Computed values

Task: estimate the BLYP result for calcium magnesium oxide (Ca2MgO3) (space group Immm, No. 71).
Answer: θD from the mean sound velocity 671.8 K

Q: What does DFT (LDA) give for cesium calcium phosphide (CsCaP) (space group P4/nmm, No. 129)?
A: The θD from the mean sound velocity is 204.2 K.

Q: What does PBEsol+D3(BJ) give for Ba2SrS3 (space group P-3m1)?
A: The θD from the mean sound velocity is 287.2 K.

Q: What does DFT-HSE06 give for tungsten gallium carbide (W2GaC) (space group R3m, No. 160)?
A: The θD from the mean sound velocity is 400.1 K.

Task: estimate the DFT (LDA) result for calcium silver arsenide (CaAgAs) (space group P-6m2, No. 187).
Answer: θD from the mean sound velocity 271.6 K
In the lab, CaAgAs (P-62m) shows a Debye temperature of 278 K (single crystal, calorimetric, low-temperature Cp/T fit with T^3 and T^5 terms).

Task: estimate the DFT-HSE06 result for scandium monosilicide (ScSi) (space group Pnma, No. 62).
Answer: θD from the mean sound velocity 627.3 K

Task: estimate the PET-OMAD-S (machine-learned potential) result for Sn4Si7C (space group Pm, No. 6).
Answer: θD from the mean sound velocity 335.4 K

Task: estimate the DFT-r2SCAN result for ruthenium platinum nickel silicide (RuPtNi4Si6) (space group Pmm2, No. 25).
Answer: θD from the mean sound velocity 482.4 K

Q: What does DFT-PBEsol give for cesium rubidium strontium hydride (CsRbSrH4) (space group Cmcm, No. 63) (on the lattice of CsRbCaH4)?
A: The θD from the mean sound velocity is 226.5 K.

Q: What does DFT-PBEsol give for magnesium beryllium zinc telluride (MgBeZn2Te4) (space group P3m1, No. 156)?
A: The θD from the mean sound velocity is 223.3 K.

Task: estimate the DFT-PBEsol result for intermetallic TaFe3 (space group Pm-3m, No. 221).
Answer: θD from the mean sound velocity 392.1 K

Q: What does DFT-PBEsol give for Sr2AgO2Cl (space group R-3m, No. 166)?
A: The θD from the mean sound velocity is 243.9 K.

Q: What does DFT-PBEsol give for rubidium thallium scandium selenide (RbTlSc2Se4) (space group P-6m2, No. 187)?
A: The θD from the mean sound velocity is 245.4 K.

Q: What does DFT-PBEsol give for intermetallic Ru4NiAl5 (space group C2/m, No. 12)?
A: The θD from the mean sound velocity is 545.7 K.

Task: estimate the DFT-PBEsol result for scandium indium aluminum nitride (ScInAl2N4) (space group P3m1, No. 156).
Answer: θD from the mean sound velocity 568.9 K

Q: What does DFT-PBEsol give for WFeIr2 (space group P4/mmm)?
A: The θD from the mean sound velocity is 472.1 K.

Q: What does GFN1-xTB (tight binding) give for Cu4Cl2IBr (space group I-4)?
A: The θD from the mean sound velocity is 201.5 K.

Task: estimate the WC result for Sr2MgTe3 (space group P-3m1).
Answer: θD from the mean sound velocity 224.1 K

Task: estimate the GFN1-xTB (tight binding) result for indium gallium aluminum phosphide (InGa4AlP6) (space group Pmm2, No. 25).
Answer: θD from the mean sound velocity 369.0 K

Task: estimate the PET-MAD-S 1.6 (machine-learned potential) result for In5GaAs4Sb2 (space group Pmm2, No. 25).
Answer: θD from the mean sound velocity 228.1 K

Q: What does DFT-PBEsol give for Ca2Pd2Ag (space group C2/c)?
A: The θD from the mean sound velocity is 240.0 K.

Task: estimate the DFT-PBEsol result for ScGa3C3 (space group P63/mmc).
Answer: θD from the mean sound velocity 674.5 K

Task: estimate the rev-vdW-DF2 result for Bi2S2Te (space group Immm, No. 71).
Answer: θD from the mean sound velocity 128.8 K

Task: estimate the DFT-PBEsol result for Pd3Cu7 (space group C2/m).
Answer: θD from the mean sound velocity 339.9 K